We ran PET-OMat-S (machine-learned potential) on tetragonal ordered Al₀.₅Ga₀.₅P (P-4m2, No. 115) and found that its average volume per atom is 20.9 Å3/atom.
When rhombohedral diyttrium carbide (R-3m, No. 166) (+4.5% biaxial strain parallel to (0001)) is calculated with PBEsol, the average volume per atom is 23.9 Å3/atom. Experiment gives unstrained Y2C (R-3m) a volume of 22.71 Å³/atom (diffraction).
When tetragonal HfTi₂N₃ (I4/mmm, No. 139) is calculated with PBEsol, the average volume per atom is 10.1 Å3/atom.
When epsilon-hafnium dihydride (I4/mmm, No. 139) (+0.8% biaxial strain parallel to (001)) is calculated with PBEsol, the average volume per atom is 8.5 Å3/atom. As measured, unstrained HfH2 (I4/mmm) has a volume of 8.79 Å³/atom (diffraction).
When cubic ordered K₀.₂₅Li₀.₇₅ (Fm-3m, No. 225) is calculated with SCAN, the average volume per atom is 33.1 Å3/atom.
We ran PET-MAD-S 1.6 (machine-learned potential) on TiAl3-type TaGa₃ (+2.4% biaxial strain parallel to (001)) and found that its average volume per atom is 16.0 Å3/atom. Experimentally, unstrained TaGa3 (I4/mmm) has a volume of 16.05 Å³/atom (diffraction).
We ran PBEsol on pyrite-type RuS2 (Pa-3) and found that its average volume per atom is 14.5 Å3/atom. When it is measured, the volume is 14.72 Å³/atom (diffraction).
When tetragonal ordered CdS₀.₅Te₀.₅ (P-4m2, No. 115) (+0.75% biaxial strain parallel to (001)) is calculated with PBE+D3(BJ), the average volume per atom is 29.7 Å3/atom.
When zinc-blende CdTe (F-43m) (+3.6% biaxial strain in the (001) plane) is calculated with PBE, the average volume per atom is 37.2 Å3/atom. Experimentally, unstrained CdTe (F-43m) has a volume of 34.01 Å³/atom (diffraction).
When Sc2InAlN4 (Cmmm) is calculated with AM05, the average volume per atom is 10.8 Å3/atom.
We ran MS2 on rock-salt yttrium monosulfide and found that its average volume per atom is 20.9 Å3/atom. Experimentally, it has a volume of 20.65 Å³/atom (diffraction).
When cubic CuNi₂Si (Fm-3m, No. 225) is calculated with r²SCAN, the average volume per atom is 10.8 Å3/atom.
When CuAl (Pm-3m) is calculated with PBEsol, the average volume per atom is 12.9 Å3/atom. As measured, CuAl (C2/m) has a volume of 14.03 Å³/atom (diffraction).
We ran RPBE on trigonal NiTi₂ (P-3m1, No. 164) and found that its average volume per atom is 15.5 Å3/atom. Measurements on NiTi2 (Fd-3m) find a volume of 14.94 Å³/atom (diffraction).
When rhombohedral magnesium germanium nitride (R3m, No. 160) (-0.75% biaxial strain parallel to (0001)) is calculated with PET-MAD-S 1.6 (machine-learned potential), the average volume per atom is 11.8 Å3/atom.
When tetragonal TiNbC₂ (P4/nmm, No. 129) (superlattice period 2 + 2) is calculated with PBEsol, the average volume per atom is 10.5 Å3/atom.
We ran LDA on chalcopyrite zinc germanium arsenide and found that its average volume per atom is 22.0 Å3/atom. Experiment gives ZnGeAs2 (I-42d) a volume of 22.40 Å³/atom (diffraction).
We ran MS2 on hcp cadmium (at p = 1 GPa) and found that its average volume per atom is 20.9 Å3/atom. When Cd (P63/mmc) at ambient pressure is measured, the volume is 21.59 Å³/atom (diffraction).
We ran MACE-MPA-0 (machine-learned potential) on YRh2 (Fd-3m) and found that its average volume per atom is 18.3 Å3/atom. Experimentally, it has a volume of 17.49 Å³/atom (diffraction).
We ran PBEsol on rock-salt HfC (Fm-3m) (-0.5% biaxial strain in the (110) plane) and found that its average volume per atom is 12.1 Å3/atom.
We ran PBE on tetragonal ordered Ta₀.₅Nb₀.₅C (P4/mmm, No. 123) and found that its average volume per atom is 11.2 Å3/atom.
When trigonal ordered Ga₀.₅In₀.₅N (P3m1, No. 156) is calculated with vdW-DF-cx, the average volume per atom is 13.5 Å3/atom.
We ran rev-vdW-DF2 on CsCl-type RhIn and found that its average volume per atom is 16.6 Å3/atom. When it is measured, the volume is 16.32 Å³/atom (diffraction).
We ran r²SCAN on B2 MgLa (Pm-3m) and found that its average volume per atom is 31.4 Å3/atom. When MgLa (Pm-3m) is measured, the volume is 31.17 Å³/atom (diffraction).